{"compound": "orthorhombic ordered Ge₀.₅Si₂.₅C", "space_group": "Amm2, No. 38", "method": "mBEEF", "calculated bandgap [eV]": 0.0}
{"compound": "rhombohedral SrBi₂HfO₆", "space_group": "R3, No. 146", "method": "r2SCAN", "volume [A^3/atom]": 16}
{"compound": "rhombohedral Be₂Zn₅S₅Te₂", "space_group": "R3m, No. 160", "method": "PET-OMat-S (machine-learned potential)", "remark": "without LO-TO splitting", "maximum zone-center phonon frequency (no LO-TO splitting) [cm-1]": 592}
{"compound": "HfTiAg2", "space_group": "P4mm", "method": "PET-MAD-S 1.6 (machine-learned potential)", "remark": "without LO-TO splitting", "maximum zone-center phonon frequency (no LO-TO splitting) [cm-1]": 242}
{"compound": "hexagonal MgLaZn", "space_group": "P6̄2m, No. 189", "method": "vdW-DF-cx", "density of states within about 0.2 eV of the Fermi energy [states/eV per atom]": 0.896}
{"compound": "tetragonal sodium tetraiodoindate", "space_group": "I4̄, No. 82", "method": "HSE06", "calculated Eg^dir [eV]": 3.894}
{"compound": "rock-salt tin monoselenide", "method": "PBEsol", "volume [A^3/atom]": 26, "lab value": "volume = 27.27 Å³/atom (diffraction)"}
{"compound": "rhombohedral LaNiCuGa", "space_group": "R3m, No. 160", "system": "uniaxial [11̄00] strain of +3%", "method": "MACE-MPA-0 (machine-learned potential)", "total energy per atom referenced to zero strain [meV per atom]": 4.506, "longitudinal stress in uniaxial tension (+) or compression (−) [GPa]": 2.444}
{"compound": "cubic MnCu₄In", "space_group": "F4̄3m, No. 216", "system": "uniaxial [110] strain of +1%", "method": "PBEsol", "volume [A^3/atom]": 13}
{"compound": "KScS2", "space_group": "P-3m1", "method": "PBEsol", "remark": "without LO-TO splitting", "maximum zone-center phonon frequency (no LO-TO splitting) [cm-1]": 339}
{"compound": "tetragonal ordered Al₀.₅In₀.₅O", "space_group": "I4mm, No. 107", "system": "ε = +2% along [110], all other strain components zero", "method": "MACE-MPA-0 (machine-learned potential)", "total energy per atom referenced to zero strain [meV per atom]": 4.456, "longitudinal stress in uniaxial tension (+) or compression (−) [GPa]": 4.494}
{"compound": "VNb2Rh3", "space_group": "P4/mmm", "method": "LDA", "density of states within about 0.2 eV of the Fermi energy [states/eV per atom]": 0.956}
{"compound": "cubic spinel zinc gallate", "method": "PBEsol", "⟨ε∞⟩": 4.249, "directionally averaged long-wavelength refractive index": 2.061, "birefringence Δn (ne − no)": 0.000, "lab value": "electronic permittivity = 3.78 (single crystal, infrared ellipsometry), refractive index = 1.936 (spinel, single crystal, at 800 nm, ellipsometry)"}
{"compound": "chalcopyrite silver thiogallate", "space_group": "I4̄2d, No. 122", "method": "PBEsol", "remark": "doubtful", "⟨ε∞⟩": 7.594, "directionally averaged long-wavelength refractive index": 2.756, "lab value": "electronic permittivity = 5.7 (chalcopyrite), refractive index = 2.32 (chalcopyrite)"}
{"compound": "Ti2SiGe", "space_group": "Amm2", "method": "PBEsol", "lowest optical phonon frequency at Γ (imaginary shown as negative) [cm-1]": 144.4, "e-ph coupling constant": 0.133, "electron mean free path λ (300 K) [nm]": 14.23}
{"compound": "rhombohedral Ta₂MoWC₃", "space_group": "R3m, No. 160", "method": "HISS+SOC", "calculated bandgap [eV]": 0.0}
{"compound": "CaPd2Sn", "space_group": "R-3m", "system": "+4.5% uniaxial strain along [1-100]", "method": "PBEsol", "lowest optical phonon frequency at Γ (imaginary shown as negative) [cm-1]": 69.84}
{"compound": "ZrSiN2O", "space_group": "Cc", "method": "PBEsol", "bulk modulus B [GPa]": 131}
{"compound": "Si4GeC3", "space_group": "P-43m", "system": "-0.8% biaxial strain in the (001) plane", "method": "r2SCAN+D3(BJ)", "density of states within about 0.2 eV of the Fermi energy [states/eV per atom]": 0.123, "total energy per atom referenced to zero strain [meV per atom]": 1.653, "average in-plane stress (tensile positive) [GPa]": -2.628}
{"compound": "CaF2-type chromium dioxide", "method": "PBEsol+DMFT", "largest local d moment surviving at long times in the paramagnet [μB]": 2.067, "largest instantaneous d-electron local moment [μB]": 2.392}
{"compound": "FePd3", "space_group": "I4/mmm", "method": "HISS", "calculated bandgap [eV]": 0.0, "lab value": "FePd3 (Pm-3m): band gap = 0 eV (a metal, no gap)"}
{"compound": "rhombohedral ordered GaTe₀.₅Se₀.₅", "space_group": "R3m, No. 160", "system": "+3% biaxial strain in (0001), no Poisson relaxation", "method": "SevenNet-l3i5+D3(BJ) (machine-learned potential)", "total energy per atom referenced to zero strain [meV per atom]": 13.69, "average in-plane stress (tensile positive) [GPa]": 2.536}
{"compound": "monoclinic ordered Al₀.₂₅In₀.₅Ga₀.₂₅OF", "space_group": "Cm, No. 8", "method": "PBEsol", "me* [m0]": 0.31}
{"compound": "AlIn3P4", "space_group": "P-43m", "system": "-2% uniaxial strain along [111]", "method": "PET-MAD-S 1.6 (machine-learned potential)", "total energy per atom referenced to zero strain [meV per atom]": 3.372, "longitudinal stress in uniaxial tension (+) or compression (−) [GPa]": -2.227}
{"compound": "tetragonal ordered In₀.₂Ga₀.₈Bi", "space_group": "I4̄m2, No. 119", "system": "same cell size and shape as InGa₄Sb₅", "method": "r2SCAN", "density of states within about 0.2 eV of the Fermi energy [states/eV per atom]": 0.038}
{"compound": "orthorhombic CrAlS₃", "space_group": "Cmc2₁, No. 36", "system": "same cell size and shape as CrAlSe₃", "method": "rVV10", "calculated bandgap [eV]": 0.9}
{"compound": "L10 CdPt", "method": "MACE-MPA-0 (machine-learned potential)", "volume [A^3/atom]": 18}
{"compound": "orthorhombic BaTl₂Te₄", "space_group": "Cccm, No. 66", "method": "r2SCAN+D3(BJ)", "calculated Eg^dir [eV]": 0.493}
{"compound": "Ga4AlBN6", "space_group": "R3", "method": "r2SCAN+D4", "static dielectric constant κ": 10}
{"compound": "tetragonal NaMg₄SbBi₂", "space_group": "P4/mmm, No. 123", "method": "SevenNet-l3i5 (machine-learned potential)", "lowest optical phonon frequency at Γ (imaginary shown as negative) [cm-1]": -63.12}
{"compound": "rhombohedral magnesium metastannate", "space_group": "R32, No. 155", "method": "PET-OMat-S (machine-learned potential)", "remark": "without LO-TO splitting", "maximum zone-center phonon frequency (no LO-TO splitting) [cm-1]": 614}
{"compound": "tetragonal ordered Ta₀.₁₂₅Nb₀.₈₇₅", "space_group": "P4/mmm, No. 123", "system": "same cell size and shape as TaW₇", "method": "vdW-DF-cx", "density of states within about 0.2 eV of the Fermi energy [states/eV per atom]": 1.349}